Computed values

* marcasite-type iron diselenide (Pnnm, #58), at 2 GPa: TM average volume per atom 16 A^3/atom [experiment: FeSe2 (Pnnm) at ambient pressure: volume 16.52 Å³/atom (198 K, diffraction)]
* Mn$_{3}$PdPt$_{2}$Ni$_{6}$ (C2/m, #12): HSE06 hybrid DFT (remark: doubtful: the cell isn't fully relaxed) average volume per atom 13 A^3/atom
* Hf$_{2}$CrPd (Fm-3m, #225): DFT (PBEsol) average volume per atom 17 A^3/atom
* ordered In$_{0.6}$Al$_{0.4}$As (R3m, #160), at 4 GPa: SCAN+rVV10 average volume per atom 24 A^3/atom
* Lu2VAsO8 (I-4m2): LDA+U average volume per atom 12 A^3/atom
* Ga4In2PSb5 (P3m1), -1.2% biaxial strain in the (11-20) plane: DFT (PBEsol) average volume per atom 29 A^3/atom
* Ag4CaBi2 (R-3m): PET-OMat-S (machine-learned potential) average volume per atom 24 A^3/atom
* InGa2N3 (P3m1), +1.2% biaxial strain in the (0001) plane: r2SCAN meta-GGA average volume per atom 13 A^3/atom
* Hf3FeCo2Pt6 (C2/m): HSE06 hybrid DFT (remark: doubtful) average volume per atom 16 A^3/atom
* CaMgPH (R-3m, #166), +2% biaxial strain in the (11-20) plane: r2SCAN meta-GGA average volume per atom 19 A^3/atom
* VIrRh$_{2}$ (P4/mmm, #123): HSE06 hybrid DFT average volume per atom 13 A^3/atom
* ordered CdS$_{0.4}$Se$_{0.4}$Te$_{0.2}$ (R3m, #160): vdW-DF-C09 average volume per atom 28 A^3/atom
* WPt$_{5}$ (R32, #155): SevenNet-0 (machine-learned potential) average volume per atom 16 A^3/atom
* Zr$_{2}$Cd$_{3}$ (P4/nmm, #129): MACE-MPA-0 (machine-learned potential) average volume per atom 22 A^3/atom
* TiV2 (Fd-3m): rMS-RPBEl average volume per atom 15 A^3/atom
* CoPt$_{4}$Ni (P4/mmm, #123), +2.25% uniaxial strain along [100]: HSE06 hybrid DFT average volume per atom 14 A^3/atom
* Ga$_{3}$AsN$_{2}$ (I-4m2, #119): BEEF-vdW average volume per atom 15 A^3/atom
* Ba$_{2}$CaMg$_{6}$Sb$_{6}$ (P-31m, #162): DFT (PBEsol) average volume per atom 30 A^3/atom
* RuW3CN3 (P-6m2): SCAN average volume per atom 10 A^3/atom
* In3AlAs3Sb (R3m): DFT-LDA average volume per atom 28 A^3/atom
* disodium oxide (Na$_{2}$O) (P4$_{2}$/mnm, #136): HISS average volume per atom 16 A^3/atom [experiment: Na2O (Fm-3m): volume 14.25 Å³/atom (diffraction)]
* TaNi$_{2}$Si$_{2}$ (I4/mmm, #139): r2SCAN meta-GGA average volume per atom 13 A^3/atom
* HfCoNiSi$_{3}$ (R3m, #160), at 4 GPa: HSE06 hybrid DFT average volume per atom 14 A^3/atom
* SrCu$_{2}$In$_{2}$ (I4/mmm, #139): AM05 average volume per atom 22 A^3/atom